Calculated properties

Q: What does PBEsol give for ScRhSnAl4 in P4/mmm (remark: without LO-TO splitting)?
A: The highest zone-center phonon frequency is 367 cm-1.

Q: What does PET-OMat-S (machine-learned potential) give for intermetallic Y<sub>2</sub>HfZrRh<sub>12</sub> in I4/mmm?
A: The lowest optical phonon at the zone centre (negative if imaginary) is 89.79 cm⁻¹.

Q: What does PBEsol give for Sc<sub>2</sub>TiZnN (scandium titanium zinc nitride) in P4/mmm (-1.5% uniaxial strain parallel to [001])?
A: The volume is 15.2 Å³/atom.

Task: estimate the PBEsol result for Fe<sub>3</sub>B<sub>2</sub> (iron boride) in P4/mbm.
Answer: lattice constant a 5.435 Å, density 7.502 g/cm³, mean distance to the nearest neighbour 2.030 Å, shortest distance from Fe to its first shell of neighbours 2.139 Å and longest distance from Fe to its first shell of neighbours 2.164 Å

Q: What does r2SCAN+D3(BJ)-ATM give for Ge<sub>2</sub>C<sub>3</sub> in Imma?
A: The volume is 12.3 Å³/atom.

Task: estimate the SevenNet-0 (machine-learned potential) result for intermetallic HfTiIr<sub>6</sub> in Fm-3m.
Answer: bulk modulus 280 GPa

Q: What does PET-OMat-S (machine-learned potential) give for NiNbO<sub>3</sub> (nickel niobium oxide) in R-3c?
A: The lowest optical phonon at the zone centre (negative if imaginary) is -101.6 cm⁻¹.

Task: estimate the PBEsol result for Au2InGa2 in P63/mmc (+2% uniaxial strain along [0001]).
Answer: volume 20.1 Å³/atom

Task: estimate the HISS result for CH6BF4N3 in R3m (at 1 GPa).
Answer: calculated band gap 8.25 eV
Experiment gives CH6BF4N3 (R3m) at ambient pressure an optical gap of 6.42 eV (UV transmission cut-off edge).

Task: estimate the PBEsol result for Sr<sub>3</sub>In<sub>2</sub>O<sub>6</sub> (strontium indium oxide) in I4/mmm (biaxially strained by -0.75% in the (001) plane).
Answer: volume 15.5 Å³/atom

Q: What does AM05 give for intermetallic Zr<sub>2</sub>CrAu in P4/mmm?
A: The calculated band gap is 0.00 eV.

Q: What does PBE0 give for MgCu<sub>2</sub>F<sub>12</sub> (magnesium copper fluoride) in P-4m2 (at a pressure of 0.5 GPa)?
A: The calculated smallest direct gap is 2.326 eV.